Calculated properties

* Ta4CrW3N4 in I4mm, biaxial ε∥ = -1.5%, (001) plane: DFT (LDA) density of states within about 0.4 eV of the Fermi level 0.290 states/eV per atom
* Nb4Ga4BiSb3 in I4mm: PET-OMat-S (machine-learned potential) bulk modulus 110 GPa
* C9Fe3O9Te2 in P-1, under an applied pressure of 0.5 GPa: DFT (LDA) (remark: doubtful) hole mass (harmonic mean over directions) 3.926 m_e
* Ba2TaO4 in I4/mmm, +0.8% [001] uniaxial strain: MACE-MPA-0 (machine-learned potential) volume 17 Å³/atom
* Ge3SnSe2Te2 in P4mm: hybrid DFT (HSE06) computed smallest direct gap 0.627 eV
* La2PbI2 in R-3m, biaxial ε∥ = +1%, (001) plane: r2SCAN+D3(BJ) mean electron mass 0.44 m_e
* Pt3AlNi4 in Pmm2: MACE-MPA-0 (machine-learned potential) energy of formation -0.3 eV/atom
* CuTeBiSe in R3m: mBEEF computed band gap 0.5 eV
* HfRuRhIn in P4/nmm: DFT-PBEsol volume 16 Å³/atom
* PtCo4In in P-6m2: DFT (r2SCAN) (remark: doubtful: it includes the strain energy of another functional's geometry) energy of formation 0.2 eV/atom
* Ba3Fe2GeO9 in P-3m1: DFT-PBEsol (remark: doubtful) density of states within about 0.4 eV of the Fermi level 0.204 states/eV per atom
* ZrCrSb in Pnma, +0.8% uniaxial strain along [010]: DFT-PBEsol largest spin moment on one atom 2.509 μB, energy relative to the unstrained cell 0.411 meV/atom, uniaxial stress, positive in tension 0.859 GPa
* TiPdGe in Pnma, +0.5% [001] uniaxial strain: DFT (r2SCAN) energy relative to the unstrained cell 0.244 meV/atom, uniaxial stress, positive in tension 1.063 GPa
* urea (CH4N2O) in P-421m: HISS computed band gap 7.5 eV; vs expt.: optical gap 6.18 eV (optical data)
* Ca2AuO2I in R-3m, (10-10)-plane biaxial strain: +1.5%, cell clamped out of plane: DFT (r2SCAN) median energy of the optical transitions 6.947 eV, energy relative to the unstrained cell 3.505 meV/atom, mean in-plane stress, positive in tension 1.879 GPa
* C10H12Br2CuN4O2 in P-1, under an applied pressure of 4 GPa: PBEsol+SOC net moment 0.0 μB/atom